Q: What does r²SCAN+U give for Ba2CeMnO5 [P21/c]?
A: The net moment is 0.00 μB per atom.

Task: estimate the DFT-r2SCAN result for Sc2Ti3Si4 [P21/c].
Answer: computed band gap 0.00 eV

Q: What does DFT-HSE06 give for PtCrO4 [I41md]?
A: The computed band gap is 0.00 eV.

Q: What does r²SCAN+rVV10 give for Sn2SeS [Pmc21]?
A: The net moment is 0.00 μB per atom.

Q: What does r²SCAN+D4 give for C15H14ON2 [P-1]?
A: The computed band gap is 4.13 eV.

Q: What does DFT-r2SCAN give for a (10-11) slab of ScFe3B2 [P6/mmm]?
A: The work function is 4.36 eV.

Task: estimate the DFT-HSE06 result for BaSiN2 [Cmce].
Answer: computed band gap 4.12 eV
In the lab, it shows an optical gap of 4.1 eV (roughly, at an unstated temperature).

Task: estimate the r²SCAN+rVV10 result for P4N4F8 [P21/c].
Answer: shear modulus 7 GPa and Young's modulus 18 GPa

Q: What does DFT-r2SCAN give for Li3TlCl6 [C2/m]?
A: The density is 3.31 g/cm³, the energy above competing phases is 22 meV/atom and the cohesive energy is 3.03 eV/atom.

Q: What does AFQMC on cohesion (against r²SCAN+rVV10) give for Sn2O3 [R-3]?
A: The correction by AFQMC to the cohesive energy is -0.10 eV per atom.

Q: What does DFT-r2SCAN give for the (20-1) surface of RbNaPbO3 [C2/c]?
A: The surface energy is 0.56 J/m².

Task: estimate the DFT-r2SCAN result for Rb3Au2Br [P4/mmm].
Answer: volume 34.8 Å³ per atom